EAM (force field) predicts that FeCoPd [P3m1] has an elastic constant C44 of 46.98 GPa, a VRH Poisson's ratio of 0.356, a longitudinal acoustic velocity (polycrystalline average) of 4.943 km s⁻¹, a polycrystalline shear wave velocity of 2.339 km s⁻¹ and a Debye temperature from elastic constants of 335.9 K.
PET-OMAD-S (machine-learned potential) predicts that Ga5P3AsSb [Cm] (remark: without LO-TO splitting) has a highest optical phonon frequency at Γ of 359 1/cm.
PBEsol predicts that PbMgS2 [R-3m, rhombohedral] has a Voigt–Reuss–Hill shear modulus of 35.80 GPa, a Hill-averaged Young's modulus of 91.42 GPa, an elastic constant C11 of 106.9 GPa, an elastic constant C12 of 42.60 GPa and an elastic constant C13 of 50.09 GPa.
SevenNet-l3i5+D3(BJ) (machine-learned potential) predicts that TiO2 [P4_2/nmc, tetragonal] has a volume of 10 Å3/atom. When TiO2 (P42/mnm) is measured, the volume is 10.41 Å³/atom (diffraction).
LDA gives HfMoN2 [P-3m1, trigonal] (+2% biaxial strain in the (0001) plane, other dimensions held) (remark: doubtful) an E(ε) − E(0) of 17.62 meV per atom.
PBEsol predicts that Sc4InN5 [I4/mmm, tetragonal] (+1% uniaxial strain along [110]) has a cell parameter a of 3.198 Å, a c of 22.60 Å, a ρ_calc of 5.241 g/cm3, a mean nearest-neighbor separation of 2.218 Å, a minimum first-shell coordination distance d_min of Sc of 2.192 Å and a longest Sc bond length in the first coordination shell of 2.304 Å.
PBE gives PbTiO3 [Amm2, orthorhombic] (-0.75% biaxial strain in the (001) plane) a cell parameter a of 3.884 Å, a unit-cell edge length b of 5.652 Å, a c of 5.884 Å, a ρ_calc of 7.793 g/cm3, a mean nearest-neighbor separation of 1.985 Å and a minimum first-shell coordination distance d_min of Pb of 2.445 Å. As measured, unstrained PbTiO3 (P4mm) has a density of 7.9 g/cm³ (single crystal).
LDA predicts that InGaAs2 [Fdd2, orthorhombic] has an energy relative to the Pmn21 ordering of -6.318 meV per atom.
PET-OMat-S (machine-learned potential) predicts that PtNi3Ge2Si2 [Pm, monoclinic] (-1.5% biaxial strain in the (001) plane) has an E(ε) − E(0) of 4.343 meV per atom and an average in-plane stress (tensile positive) of -3.386 GPa.
PBE predicts that In5P3As2 [R3m] has a formation enthalpy of -0.2 eV/atom.
PBE predicts that PbSn3O8 [Cmmm, orthorhombic] has a ρ_calc of 7.306 g/cm3, a mean nearest-neighbor separation of 2.098 Å, a cell parameter a of 6.899 Å, a unit-cell edge length b of 6.924 Å, a c of 6.579 Å and an average distance from the Sn site to its 6 nearest neighbors of 2.097 Å.
PET-MAD-S 1.6 (machine-learned potential) predicts that Ge3Sn [P3m1] has a lowest zone-center optical phonon frequency (negative if imaginary) of 52.23 1/cm.